Q: What does r2SCAN+rVV10 give for trigonal ordered W<sub>0.5</sub>Mo<sub>0.5</sub>S<sub>2</sub> (P-3m1)?
A: The mean atomic volume is 18.3 A^3/atom.

In the lab, KNbSi2O7 (P4bm) shows a volume of 14.13 Å³/atom (diffraction).
Q: What does r²SCAN give for tetragonal KNbSi<sub>2</sub>O<sub>7</sub> (P4bm)?
A: The mean atomic volume is 14.2 A^3/atom.

Task: estimate the r2SCAN+rVV10 result for InPSe₂S₂ (C2).
Answer: mean atomic volume 25.9 A^3/atom

Task: estimate the r²SCAN result for orthorhombic Ti<sub>5</sub>HgB<sub>8</sub> (Pmmm).
Answer: mean atomic volume 9.9 A^3/atom

Q: What does r2SCAN+rVV10 give for rhombohedral Ca<sub>3</sub>Sc<sub>2</sub>S<sub>5</sub> (R-3m)?
A: The mean atomic volume is 20.4 A^3/atom.

Measurements on CsPbF3 (Pm-3m) find a volume of 22.12 Å³/atom (diffraction).
Q: What does r2SCAN+rVV10 give for orthorhombic CsPbF<sub>3</sub> (Amm2)?
A: The mean atomic volume is 21.8 A^3/atom.

In experiments on B2S3 (P21/c), the volume is 20.04 Å³/atom (diffraction).
Task: estimate the r²SCAN result for monoclinic B<sub>2</sub>S<sub>3</sub> (Cc).
Answer: mean atomic volume 14.3 A^3/atom

Q: What does r²SCAN give for rhombohedral Sn<sub>2</sub>Bi (R-3m)?
A: The mean atomic volume is 36.6 A^3/atom.

Experimentally, Cs3Cu5O4 (P21/c) has a volume of 23.04 Å³/atom (diffraction).
Q: What does r²SCAN give for Cs3Cu5O4 (C2/m)?
A: The mean atomic volume is 25.2 A^3/atom.

Q: What does r²SCAN give for WFe2B3 (Cmcm)?
A: The mean atomic volume is 9.1 A^3/atom.

Q: What does r2SCAN+rVV10 give for monoclinic ordered K<sub>1.5</sub>Na<sub>0.5</sub>MgSiO<sub>4</sub> (C2)?
A: The mean atomic volume is 14.2 A^3/atom.

Task: estimate the r2SCAN+rVV10 result for triclinic CsGe<sub>2</sub>Br<sub>5</sub> (P1).
Answer: mean atomic volume 33.9 A^3/atom

Task: estimate the r²SCAN result for tetragonal Cu<sub>13</sub>Cd<sub>2</sub>Sn<sub>3</sub> (I-4m2).
Answer: mean atomic volume 14.2 A^3/atom

Task: estimate the r2SCAN+rVV10 result for hexagonal Sc<sub>4</sub>O<sub>2</sub>S<sub>3</sub> (P6<sub>3</sub>/mmc).
Answer: mean atomic volume 15.4 A^3/atom

Q: What does r²SCAN give for Ca2Y2TeSe3 (I4/mmm)?
A: The mean atomic volume is 26.2 A^3/atom.

When BiScO3 (C2) is measured, the volume is 13.73 Å³/atom (diffraction).
Task: estimate the HSE result for rhombohedral BiScO<sub>3</sub> (R3c).
Answer: mean atomic volume 13.9 A^3/atom

Q: What does r²SCAN give for cubic Ru<sub>2</sub>BeSi (Fm-3m)?
A: The mean atomic volume is 11.5 A^3/atom.

Task: estimate the r²SCAN result for monoclinic CrMn<sub>5</sub>Al<sub>2</sub>Si<sub>10</sub> (P2).
Answer: mean atomic volume 11.7 A^3/atom

Task: estimate the r²SCAN result for monoclinic YTa<sub>3</sub>O<sub>6</sub> (C2/m).
Answer: mean atomic volume 12.9 A^3/atom

Q: What does HSE give for rhombohedral Li<sub>2</sub>Nb<sub>4</sub>O<sub>11</sub> (R3c)?
A: The mean atomic volume is 11.9 A^3/atom.

Q: What does r2SCAN+rVV10 give for K(BF4)Xe2 (I-4) (no spin)?
A: The mean atomic volume is 32.8 A^3/atom.

Q: What does r²SCAN give for cubic NbReTe (F-43m)?
A: The mean atomic volume is 20.2 A^3/atom.

Task: estimate the r²SCAN result for triclinic Hf<sub>5</sub>Nb<sub>2</sub>N<sub>7</sub> (P-1).
Answer: mean atomic volume 11.4 A^3/atom

Q: What does r²SCAN give for HfV4O12 (Pbcn)?
A: The mean atomic volume is 18.6 A^3/atom.

Q: What does r²SCAN give for TiRe2Al (Fm-3m)?
A: The mean atomic volume is 14.6 A^3/atom.

Task: estimate the r²SCAN result for orthorhombic Mo<sub>3</sub>NiB<sub>3</sub> (Cmcm).
Answer: mean atomic volume 10.2 A^3/atom

Q: What does HSEsol give for hexagonal NaCuSnGeTe<sub>3</sub> (P6<sub>3</sub>mc)?
A: The mean atomic volume is 27.0 A^3/atom.

Q: What does r²SCAN give for tetragonal Po<sub>2</sub>Te (P4/mmm)?
A: The mean atomic volume is 35.7 A^3/atom.

Task: estimate the r2SCAN+rVV10 result for Pd5SnTe2 (I4/mmm).
Answer: mean atomic volume 19.8 A^3/atom

Measurements on P2O5 (Pnma) find a volume of 11.50 Å³/atom (233 K, diffraction).
Task: estimate the PBE0 result for P2O5 (C2/c).
Answer: mean atomic volume 9.4 A^3/atom

Q: What does GGA-PBEsol give for PdP3 (Im-3)?
A: The mean atomic volume is 16.7 A^3/atom.

Q: What does r²SCAN give for Cs4Hg3Zn3Ge2Se12 (C2/c)?
A: The mean atomic volume is 31.4 A^3/atom.